beta-Zr in Im-3m; DFT-PBE; theoretical density 6.621 g/cm^3; mean nearest-neighbour distance 3.098 Å; length of lattice vector a 3.577 Å; shortest Zr–X distance (X any atom) 3.098 Å [lab value: density = 6.44 g/cm³ (β, bcc, high-temperature phase), a = 3.61 Å (β, bcc, high-temperature phase)]
VNi3 in I4/mmm, on the lattice of VPd3; DFT-r2SCAN (remark: doubtful); net magnetic moment μ 0.20 Bohr magnetons per atom
triclinic Na2H6SeSO10 in P1; vdW-DF-C09; CBM effective mass 0.89 m0
tetragonal VNbO4 in I-4m2; DFT-PBE (remark: doubtful: it includes the strain energy of another functional's geometry); ΔE_f -2.49 eV/atom
trigonal ordered In0.5Al0.5N in P3m1, under uniaxial strain of +1.5% in the [0001] direction, other dimensions fixed; DFT-PBEsol (remark: without LO-TO splitting); top zone-centre optical mode 686 cm-1
hexagonal ordered LaI1.5Br1.5 in P-6; DFT-PBEsol; atomic volume 33.7 Å^3/atom
gold, (001)-plane biaxial strain: +4.5%, cell clamped out of plane; WC; mean density of states in a window of roughly ±0.2 eV centred on E_F 0.312 states/eV per atom; average Fermi velocity 12.84 10⁵ m/s
tetragonal ZrTaC2 in P4/mmm; DFT-r2SCAN; mean density of states in a window of roughly ±0.2 eV centred on E_F 0.268 states/eV per atom; average Fermi velocity 8.002 10⁵ m/s
T2-MgAl2C2 in P-3m1, (11-20)-plane biaxial strain: -2.4%; DFT-PBEsol; out-of-plane strain normal to (11-20) 1.074 %
tetragonal MnGe4Se2Te3 in I4mm, +2% uniaxial deformation along [001]; SevenNet-l3i5 (machine-learned potential); atomic volume 25.6 Å^3/atom
rhombohedral Cd3ZnS3Se in R3m, (10-10)-plane biaxial strain: +1.6%; DFT-PBEsol; strain energy E_s 3.402 meV/atom; average in-plane normal stress (+ tensile, − compressive) 1.412 GPa
monoclinic Ba2BiTaO6; DFT-PBE; shortest Bi–X distance (X any atom) 2.366 Å
Nb3AsP2 in Cm, +4.5% biaxial strain in the (001) plane, other dimensions held; DFT-PBE; calculated bandgap 0.00 eV
β-tridymite SiO2 in P63/mmc, +1.5% shear strain between [1-100] and [11-20]; DFT-PBEsol; strain energy E_s 0.605 meV/atom; shear component of the stress tensor 0.757 GPa
monoclinic ordered Ta0.2Nb0.8N in C2/m, P = 10 GPa; DFT-r2SCAN; atomic volume 10.5 Å^3/atom
α-cesium fluorosulfite, (001)-plane biaxial strain: -2%; DFT-PBEsol (remark: doubtful); CBM effective mass 3.22 m0
tetragonal Ga3B2N5 in I-4m2; DFT (LDA) (remark: doubtful: it includes the strain energy of another functional's geometry); ΔE_f -0.82 eV/atom
tetragonal CrNbN2 in P4/mmm, -0.8% uniaxial deformation along [001]; MACE-MPA-0 (machine-learned potential); atomic volume 10.0 Å^3/atom
trigonal Mg2Cd3Zn3O8 in P3m1, -1.2% uniaxial deformation along [0001]; DFT-PBEsol; atomic volume 13.4 Å^3/atom
WMoS4 in P-6m2, at 0.5 GPa; HSE06@PBE; calculated bandgap 1.27 eV [lab value: WMoS4 (alloy, P63/mmc) at ambient pressure: band gap = 1.4 eV (photoluminescence at ambient conditions)]
MnVSi2 in P21; DFT-PBEsol; length of lattice vector a 4.578 Å; lattice constant b 4.588 Å; cell parameter along the c axis 4.579 Å; theoretical density 5.598 g/cm^3; mean nearest-neighbour distance 2.312 Å; lattice parameter β (conventional cell) 91.32 deg
rhombohedral MgCdHfGeO6 in R3; DFT-r2SCAN; atomic volume 11.0 Å^3/atom
Mn2NiS2Se in P3m1; PET-OMat-S (machine-learned potential); bulk modulus K 58 GPa
ZrSn3S8, ultrathin sheet, in-plane ε_xx = ε_yy = +2.4%; DFT (LDA); CBM effective mass 0.41 m0